1. LaCuSi (P63/mmc): HSE06 volume per atom 22 A^3/atom [lab value: volume = 21.41 Å³/atom (diffraction)]
2. ZnO2 (Pa-3), +0.5% biaxial strain in the (110) plane: GW (G0W0@HSE06) calculated minimum direct band gap 5.696 eV
3. Au2Cu3 (I4/mmm), at 12 GPa: WC calculated band gap 0.0 eV
4. triclinic PtPdSe4 (P-1): HSE06+D3(BJ) volume per atom 19 A^3/atom
5. tetragonal MgAg2SnS4 (P-42m): r2SCAN+D3(BJ) volume per atom 23 A^3/atom
6. monoclinic Hf4InGa (C2/m): PBEsol ΔH_f -0.3 eV/atom
7. zinc-blende BP (F-43m), +2% uniaxial strain along [110]: GFN1-xTB (tight binding) strain energy per atom 4.724 meV per atom, applied uniaxial stress (σ > 0 for tension) 6.231 GPa
8. trigonal BaPbBO3Br (P3), +2.4% biaxial strain in the (0001) plane, other dimensions held: Hartree-Fock calculated minimum direct band gap 11.22 eV
9. rhombohedral Ta2BeCo3 (R-3m): OFR2 D(E) averaged from about 0.2 eV below to about 0.2 eV above E_F 0.936 states/eV per atom
10. hexagonal CaNi3Al2 (P6/mmm), at 8 GPa: HSE06 (remark: without LO-TO splitting) ω_max(Γ) 423 cm-1
11. orthorhombic InAlAsP (Pmmn): PBEsol ρ 5.306 g/cc, mean nearest-neighbour (NN) spacing 2.567 Å, unit cell dimension a 3.734 Å, cell length b 5.388 Å, c 7.706 Å, average distance from the P site to its 7 nearest neighbors 2.759 Å
12. monoclinic Hf2Pt2Se7Te (Pm): HSE12 (remark: doubtful) calculated band gap 0.4 eV
13. Zr2TiPtSi4 (Pm): r2SCAN ΔH_f -0.7 eV/atom
14. orthorhombic Hf2AlSi2 (Immm): MACE-MPA-0 (machine-learned potential) ΔH_f -0.6 eV/atom
15. cubic ZrSi (Pm-3m): HSE06 calculated band gap 0.0 eV [lab value: ZrSi (phase not stated): band gap = 0 eV (metallic, no gap)]
16. tetragonal CuGa3P2S2 (P-4m2): MACE-MPA-0 (machine-learned potential) volume per atom 20 A^3/atom
17. Bi2Te3-type In2Te3 (R-3m), +1.2% uniaxial strain along [0001]: HSEsol D(E) averaged from about 0.2 eV below to about 0.2 eV above E_F 0.199 states/eV per atom
18. tetragonal KLi2AsS4 (I-42m): r2SCAN wavenumber of the lowest-lying optical phonon at the Brillouin zone centre (negative if imaginary) 86.12 cm-1, mean electronic dielectric constant ε_∞ 4.062, directionally averaged long-wavelength refractive index 2.015, refractive index difference n_e − n_o -0.001
19. monoclinic CaSnCl4 (C2/m), on the lattice of CaSnBr4: LDA wavenumber of the lowest-lying optical phonon at the Brillouin zone centre (negative if imaginary) 37.39 cm-1
20. rhombohedral YCuZnAl (R3m): PBEsol volume per atom 18 A^3/atom
21. Rh2CuAl (P4/mmm): HSE06 D(E) averaged from about 0.2 eV below to about 0.2 eV above E_F 0.599 states/eV per atom, mean carrier speed at the Fermi energy 4.339 10⁵ m/s, Voigt–Reuss–Hill shear modulus 86.88 GPa, VRH-averaged elastic modulus E 228.9 GPa, elastic modulus C11 349.5 GPa, elastic modulus C12 105.9 GPa
22. tetragonal Mg2SSe (P-4m2): MN12-SX calculated band gap 1.5 eV
23. YTi5Al4 (P4/mmm): PBEsol bulk modulus B 103 GPa
24. B2 CoFe, -2.4% biaxial strain in the (110) plane: HISS (remark: without LO-TO splitting) ω_max(Γ) 322 cm-1